First-principles data

Calculations on aluminum chloride in #12 (-2.25% biaxial strain in the (001) plane) with HSE06@PBE yield a computed band gap E_g of 6.6 eV.

With rSCAN, we obtain for Ga₄TeSe₂S in #8 (-1.2% biaxial strain in the (001) plane) a computed band gap E_g of 0.6 eV.

With LDA, we obtain for ScBiFe₂O₆ in #146 (no spin) a computed band gap E_g of 0.0 eV.

When TiHfO4 (orthorhombic, Pbcn) is measured, the optical gap is 3.42 eV (film, annealed, indirect allowed transition, XPS Hf:Ti 0.38:0.62, optical absorption). With GW (G0W0@PBE), we obtain for TiHfO₄ in #65 a computed band gap E_g of 3.8 eV.

Calculations on In2GaB3N6 in Cm with PBEsol yield a computed band gap E_g of 1.4 eV.

Calculations on Ba₄InNbO₈ in #12 (+3% biaxial strain in the (100) plane) with HSE06@PBE yield a computed band gap E_g of 4.3 eV.

Calculations on CuAu-ordered GaAlAs₂ with GW (G0W0@PBEsol) yield a computed band gap E_g of 1.8 eV.

With HSE06@PBE, we obtain for InGa₃Al₂N₆ in #156 a computed band gap E_g of 2.2 eV.

With PBE, we obtain for WMo₃ in #166 a computed band gap E_g of 0.0 eV.

In the lab, unstrained AlAs (zincblende, F-43m) shows a band gap of 2.15 eV (298 K). Calculations on zinc-blende AlAs in F-43m (-1% uniaxial strain along [111]) with PBE yield a computed band gap E_g of 1.4 eV.

With PBE0@PBE, we obtain for In₃Ga₃P₅As in #156 (+3% shear strain between [1-100] and [0001]) a computed band gap E_g of 1.4 eV.

Measurements on GaAl3O6 (alloy, R-3c) find a band gap of 7.88 eV (film, XPS energy-loss onset). With HSE06, we obtain for GaAl₃O₆ in #146 (+4.5% shear strain between [1-100] and [11-20]) a computed band gap E_g of 6.3 eV.

Calculations on Ge₂Si in #156 with HSE06 yield a computed band gap E_g of 1.1 eV.

Calculations on Zn2SSe in P3m1 with PBEsol yield a computed band gap E_g of 1.3 eV.

With HSE06, we obtain for Ge2As2Te5 in P-3m1 (P-3m1 order with 29% unlike pairs) a computed band gap E_g of 0.5 eV.

With HSE06, we obtain for spinel MnIn₂O₄ (-0.75% biaxial strain in the (001) plane) a computed band gap E_g of 2.1 eV.

With HSE06@PBE, we obtain for Al₃P₂As in #156 (-2.4% biaxial strain in the (0001) plane, other dimensions held) a computed band gap E_g of 1.8 eV.

With HSE06@PBE, we obtain for thallium tetrachlorozincate in #4 a computed band gap E_g of 4.9 eV.

Calculations on a sheet of WVSe3Te with LDA yield a computed band gap E_g of 0.0 eV.

Calculations on W₃PtS₅Se₃ in #156 with LDA yield a computed band gap E_g of 0.0 eV.

With LDA, we obtain for CaCu5-type LaCo₅ (-2% biaxial strain in the (0001) plane) a computed band gap E_g of 0.0 eV.

With PBEsol, we obtain for Ni₈Ge₃Si in #25 (-0.75% uniaxial strain along [010]) a computed band gap E_g of 0.0 eV.

With PBE0, we obtain for Al₃AsSb₂ in #156 (-3% biaxial strain in the (11-20) plane) a computed band gap E_g of 1.5 eV.

With PBE, we obtain for an isolated sheet of MoNbTe₄ (on the lattice of MoReTe4) a computed band gap E_g of 0.0 eV.

Calculations on CdGe₂SnO₅ in #156 (on the lattice of MgGe2SnO5) with LDA+U yield a computed band gap E_g of 0.0 eV.

With HSE06@PBE, we obtain for HfSnSi₂O₈ in #3 a computed band gap E_g of 5.4 eV.

In the lab, Ba2ScTaO6 (Fm-3m) shows a band gap of 4.66 eV (powder, diffuse reflectance). With HSEsol, we obtain for Ba₂ScTaO₆ in #123 (P4/mmm order with 67% unlike pairs) a computed band gap E_g of 4.3 eV.

In experiments on PbS (Fm-3m), the band gap is 0.41 eV (bulk). With GW (G0W0@PBE), we obtain for rock-salt lead sulfide a computed band gap E_g of 0.6 eV.

With HSE06, we obtain for Ga₂Al₂SbAs₃ in #38 a computed band gap E_g of 1.2 eV.

Calculations on NiCo₂Se₄ in #227 with MS2 yield a computed band gap E_g of 0.0 eV.

Calculations on HfSnS₃O in #8 (+3.6% uniaxial strain along [010]) with HSE06@PBE yield a computed band gap E_g of 1.5 eV.

Calculations on In₃GaTe₂S₂ in #156 (+0.75% biaxial strain in the (0001) plane) with PBE0@PBE yield a computed band gap E_g of 1.5 eV.